{"compound": "monoclinic intermetallic Y4AgGa3", "space_group": "P21/m, #11", "method": "r2SCAN", "remark": "the magnetic order is undecided", "maximum local moment m_max [μB]": 0.15, "net magnetization [T]": 0.09, "magnitude of the spin polarization at the Fermi level [%]": 23}
{"compound": "Mg3CrSe4", "space_group": "Pm-3m", "method": "r2SCAN", "maximum local moment m_max [μB]": 3.72, "net magnetization [T]": 0.29, "magnitude of the spin polarization at the Fermi level [%]": 100, "energy change from FM to the most stable non-FM ordering [meV per magnetic atom]": 99}
{"compound": "tetragonal iron arsenide", "space_group": "I4/mmm, #139", "method": "r2SCAN+rVV10", "maximum local moment m_max [μB]": 2.49, "net magnetization [T]": 0.00, "magnitude of the spin polarization at the Fermi level [%]": 0.00, "energy change from FM to the most stable non-FM ordering [meV per magnetic atom]": -12.3, "measured": "FeAs (MnP type, Pnma): ordered moment = 0.5 μB (for Fe, double-helical magnetic order)"}
{"compound": "rhombohedral Mn7Ni2Mg11Ge10O40", "space_group": "R-3m, #166", "method": "r2SCANh", "remark": "the magnetic order is undecided", "maximum local moment m_max [μB]": 4.20, "net magnetization [T]": 0.15}
{"compound": "triclinic Ti2GeWN6", "space_group": "P-1, #2", "method": "r2SCAN", "remark": "the magnetic order is undecided", "maximum local moment m_max [μB]": 0.44, "net magnetization [T]": 0.02, "magnitude of the spin polarization at the Fermi level [%]": 9, "energy change from FM to the most stable non-FM ordering [meV per magnetic atom]": 3}
{"compound": "tetragonal intermetallic PmUSn3", "space_group": "P-4m2, #115", "method": "r2SCAN", "remark": "4f moments left out", "maximum local moment m_max [μB]": 2.53, "net magnetization [T]": 0.00, "magnitude of the spin polarization at the Fermi level [%]": 0.00, "energy change from FM to the most stable non-FM ordering [meV per magnetic atom]": -30}
{"compound": "monoclinic Ni2In2O5 (nickel indium oxide)", "space_group": "C2/c, #15", "method": "r2SCAN+U", "maximum local moment m_max [μB]": 1.67, "net magnetization [T]": 0.00, "energy change from FM to the most stable non-FM ordering [meV per magnetic atom]": -42}
{"compound": "monoclinic KNiO2 (potassium nickel oxide)", "space_group": "C2/m, #12", "method": "r2SCAN", "maximum local moment m_max [μB]": 0.85, "net magnetization [T]": 0.00, "energy change from FM to the most stable non-FM ordering [meV per magnetic atom]": -1}
{"compound": "monoclinic Y7Ge (yttrium germanide)", "space_group": "C2/m, #12", "method": "r2SCAN", "remark": "the magnetic order is undecided", "maximum local moment m_max [μB]": 0.31, "net magnetization [T]": 0.00, "magnitude of the spin polarization at the Fermi level [%]": 0.00}
{"compound": "trigonal CoHfS3 (cobalt hafnium sulfide)", "space_group": "P-3m1, #164", "method": "r2SCAN+rVV10", "maximum local moment m_max [μB]": 1.78, "net magnetization [T]": 0.00, "energy change from FM to the most stable non-FM ordering [meV per magnetic atom]": -117}
{"compound": "IrV2O5", "space_group": "Pm", "method": "r2SCAN+U", "remark": "the magnetic order is undecided", "maximum local moment m_max [μB]": 0.88, "net magnetization [T]": 0.06, "magnitude of the spin polarization at the Fermi level [%]": 5, "energy change from FM to the most stable non-FM ordering [meV per magnetic atom]": -1}
{"compound": "CuWO4", "space_group": "P2/c", "method": "r2SCAN+U", "remark": "the magnetic order is undecided", "maximum local moment m_max [μB]": 0.74, "net magnetization [T]": 0.18, "energy change from FM to the most stable non-FM ordering [meV per magnetic atom]": -1, "measured": "CuWO4 (triclinic cuproscheelite, P-1): ordered moment = 0.67 μB (for Cu)"}
{"compound": "tetragonal AlWO5 (aluminum tungsten oxide)", "space_group": "P4/nmm, #129", "method": "r2SCAN+rVV10", "remark": "the magnetic order is undecided", "maximum local moment m_max [μB]": 0.22, "net magnetization [T]": 0.13, "magnitude of the spin polarization at the Fermi level [%]": 99, "energy change from FM to the most stable non-FM ordering [meV per magnetic atom]": 2}
{"compound": "hexagonal BaMn3Se4 (barium manganese selenide)", "space_group": "P6522, #179", "method": "r2SCAN", "maximum local moment m_max [μB]": 4.29, "net magnetization [T]": 0.00, "energy change from FM to the most stable non-FM ordering [meV per magnetic atom]": -123}
{"compound": "Sr2Mn2O5", "space_group": "Pbam", "method": "r2SCAN+U", "maximum local moment m_max [μB]": 3.19, "net magnetization [T]": 0.00, "energy change from FM to the most stable non-FM ordering [meV per magnetic atom]": -44, "measured": "ordered moment = 3.44 μB (for Mn, at 20 K, by neutron diffraction, on a powder)"}
{"compound": "monoclinic Fe32AsSe8S23", "space_group": "Cm, #8", "method": "r2SCAN", "maximum local moment m_max [μB]": 3.00, "magnitude of the spin polarization at the Fermi level [%]": 0.00, "energy change from FM to the most stable non-FM ordering [meV per magnetic atom]": -322}